First-principles data

r²SCAN+rVV10 predicts that RhNbF₈ (P1̄) has a formation energy of -2.71 eV/atom.
r²SCAN+DMFT at 600 K with a fixed double counting, paramagnetic predicts that ThMg₂CrC₂N₂ (P6₃/mmc) (double counting: fixed, bands: r2scan, kelvin: 600) has a paramagnet's gap by DMFT of 0.0 eV, a paramagnet's largest lasting local moment along one axis by DMFT of 1.05 μB and a largest instantaneous local moment along one axis by DMFT of 2.11 μB.
r2SCAN predicts that Gd2RuO5 (Pnma) has a shear modulus of 54 GPa and a Young's modulus of 144 GPa.
r2SCAN predicts that Hf₂Sn₄Ta₂O₁₃ (P1) has a density of 7.52 g/cm³.
r2SCAN gives Pt₄Ge₅ (P2₁/m) a formation energy of -0.40 eV/atom.
r²SCAN+rVV10 predicts that GeB₂Se₅ (C2/c) has a computed band gap of 1.81 eV.
AFQMC on cohesion (against r²SCAN) gives BaGeTeO6 (P312) a correction by AFQMC to the cohesive energy of -0.02 eV per atom.
r2SCAN predicts that Si₃BN₅ (P6̄) has a density of 2.98 g/cm³ and a cohesive energy of 6.12 eV/atom.
r2SCAN predicts that Fe₅AlB₂ (I4/mcm) has a shear modulus of 109 GPa and a Young's modulus of 270 GPa.
r²SCAN+U gives FeF₃ (P2₁/m) a largest atomic moment of 4.09 μB, a magnetisation of 0.00 T and a lead of parallel spins over the best other order of -120 meV per magnetic atom. As measured, FeF3 (Fd-3m) has an ordered moment of 3.32 μB (for Fe, by neutron scattering). As measured, FeF3 (R-3c) has a saturation magnetisation of 0.004 T (300 K).
PBEsol+DMFT at 600 K, paramagnetic predicts that MnThN₃ (Pm3̄m) has a mass enhancement by DMFT of 2.97, an electronic heat capacity coefficient γ by DMFT, per formula unit of 41.4 mJ/(mol K²), an instantaneous local moment by DMFT of 2.48 μB, a lasting local moment by DMFT of 1.82 μB and a paramagnet's gap by DMFT of 0.0 eV.
r2SCAN gives the Fe₈Si(101̄0) surface (R3̄) a work function of 4.76 eV.
r2SCAN gives the TaMn₃Pd₁₂(114) surface (P4/mmm) a surface energy of 1.64 J/m2.
r²SCAN+U gives Cu3TcO4 (P-43m) a lead of parallel spins over the best other order of -17 meV per magnetic atom.
r²SCAN+U gives V₂B₂O₅ (P1̄) a shear modulus of 48 GPa and a Young's modulus of 128 GPa.
r2SCAN gives the (001) surface of CaAg2F8 (P4/mcc) a surface energy of 0.42 J/m2.